| formula | symmetry | case | theory | remark | result | expt. |
|---|---|---|---|---|---|---|
| Sn$_2$CdO$_3$ | Cmme | - | rev-vdW-DF2 | - | electronic density of states near the Fermi level (within about 0.4 eV) 0.180 states/eV per atom | - |
| cubic perovskite CaTiO$_3$ | - | - | HSE03 | - | computed band gap E$_g$ 3.10 eV | CaTiO3 (Pnma): band gap = 3.4 eV |
| Sc$_2$AlN$_3$ | C2/m | - | SevenNet-0 (machine-learned potential) | - | E$_{form}$ -1.64 eV atom⁻¹ | - |
| alpha-quartz SiO2 | P3221 | - | DFT-PBE | - | ΔE relative to P6322 4.49 meV/atom | - |
| Cs$_2$CuInBr$_6$ | I4/mmm | +1.5% biaxial strain parallel to (110) | PBE+D3 | - | direction-averaged hole mass m$_h$ (harmonic mean) 0.977 m0 | - |
| BiVC2 | P63mc | -1.2% biaxial strain in the (0001) plane | PBE+D3(BJ) | - | strain perpendicular to the (0001) plane 0.876 % | - |
| GaAl$_3$PAs$_3$ | Cm | - | PBE0@PBE | - | computed band gap E$_g$ 2.75 eV | - |
| PdNi$_3$ | Cmmm | - | PW91 | - | computed band gap E$_g$ 0.00 eV | - |
| Cu$_2$ZnPbS$_4$ | I-42m | - | DFT (LDA) | - | electronic density of states near the Fermi level (within about 0.2 eV) 0.246 states/eV per atom; ΔE relative to I-4 0.96 meV/atom | - |
| In$_2$AlAs$_2$Sb | Imm2 | - | PET-OMat-S (machine-learned potential) | - | mean atomic volume 29.7 Å3/atom | - |
| InGaP$_2$ | P3m1 | - | GFN1-xTB (tight binding) | without LO-TO splitting | highest phonon wavenumber at q = 0 (without LO–TO splitting) 341 cm⁻¹ | InGaP2 (alloy, F-43m): highest zone-centre phonon = 372 cm⁻¹ (infrared transmission) |
| La2FeSiO6 | P-1 | - | DFT-PBE | not the ground state | maximum atom-resolved spin moment 3.265 Bohr magnetons | - |
| La3ScGe3 | P-6m2 | at 4.5 GPa | DFT (LDA) | - | a 4.547 Å; lattice constant c 9.828 Å; crystal density 6.414 g/cc; mean NN distance 2.875 Å; minimum distance from La to its nearest neighbors 2.951 Å; longest La bond length in the first coordination shell 3.281 Å | - |
| CdZnSeTe | Pmm2 | - | PBE0@PBE | - | computed direct gap E$_g$,dir 2.134 eV | - |
| InGaAlP$_3$ | Cm | under uniaxial strain of +0.5% in the [010] direction | PET-MAD-S 1.6 (machine-learned potential) | - | mean atomic volume 22.1 Å3/atom | - |
| HfTi$_3$O$_8$ | C222 | +3% biaxial strain parallel to (100) | GW (G0W0@PBEsol) | - | computed direct gap E$_g$,dir 3.921 eV | - |
| InScZnO4 | R3m | - | rev-vdW-DF2 | - | electron band mass 0.27 m0 | - |
| Pt$_4$SSe$_3$Te$_4$ | P3m1 | - | DFT (LDA) | - | electronic density of states near the Fermi level (within about 0.4 eV) 0.349 states/eV per atom | - |
| NbMoS2Se2 | P-6m2 | +1.5% biaxial strain in the (0001) plane | DFT (LDA) | - | computed band gap E$_g$ 0.00 eV | - |
| CaCuO2 | P4/mmm | +3.6% biaxial strain in the (001) plane | DFT-PBE | - | electronic density of states near the Fermi level (within about 0.2 eV) 0.249 states/eV per atom; ⟨v$_F$⟩ 5.116 10⁵ m/s; elastic strain energy 38.45 meV/atom; average in-plane normal stress (+ tensile, − compressive) 12.98 GPa | - |
| Mg$_4$CdTe$_5$ | R3m | - | optB88-vdW | - | computed direct gap E$_g$,dir 1.558 eV | - |
| LiBSe2 | P3m1 | -1.5% biaxial strain in the (0001) plane | r²SCAN0 | doubtful: the step to a band edge, which was taken from another method's bands, may not hold here | computed direct gap E$_g$,dir 1.848 eV | - |
| SnSiS$_2$Se$_2$ | - | two-dimensional crystal, -1.2% equibiaxial in-plane strain | PBEsol+SOC | doubtful | electron affinity 5.44 eV | - |
| Cu$_3$S$_2$Se | P-6m2 | under uniaxial strain of -2.4% in the [0001] direction | DFT-PBEsol | - | electronic density of states near the Fermi level (within about 0.4 eV) 0.319 states/eV per atom; elastic strain energy 5.827 meV/atom | - |
| rhombohedral GeSe | R3m | - | PW91 | doubtful: it includes the strain energy of another functional's geometry | ΔE relative to the B1 phase -13.41 meV/atom | - |
| TiMg | P4/mmm | - | DFT-PBE | - | electronic density of states near the Fermi level (within about 0.2 eV) 1.006 states/eV per atom; ⟨v$_F$⟩ 3.203 10⁵ m/s; spin polarization ratio near the Fermi energy 6.29 %; maximum atom-resolved spin moment 0.958 Bohr magnetons; ΔE relative to the CuPt-type structure 13.13 meV/atom | - |
| W$_2$S$_3$Se | P-6m2 | P-6m2 ordering, 20% unlike pairs | PBE+D3(BJ) | - | mean atomic volume 18.0 Å3/atom | - |
| InNa3Se2 | Pmmm | - | PBE+D4 | doubtful: it includes the strain energy of another functional's geometry | E$_{form}$ -0.55 eV atom⁻¹ | - |
| Ge$_2$Si$_3$C$_3$Sn$_2$ | R3m | -1% biaxial strain parallel to (0001) | DFT (LDA) | doubtful: the k-mesh, or the interpolation on it, may be too coarse | electronic density of states near the Fermi level (within about 0.2 eV) 0.090 states/eV per atom | - |
| Co$_2$SO$_5$ | C2 | - | PBE+U | - | E$_{form}$ -1.61 eV atom⁻¹ | - |
| CoNi$_3$Al$_4$ | R3 | - | DFT-PBEsol | - | crystal density 5.963 g/cc; mean NN distance 2.384 Å; a 6.466 Å; lattice constant c 7.911 Å; mean distance between the aluminum site and the 13 closest atoms 2.624 Å | - |
| zinc-blende GaSb | - | under uniaxial strain of +1.6% in the [001] direction | PET-OMat-S (machine-learned potential) | - | mean atomic volume 30.2 Å3/atom | - |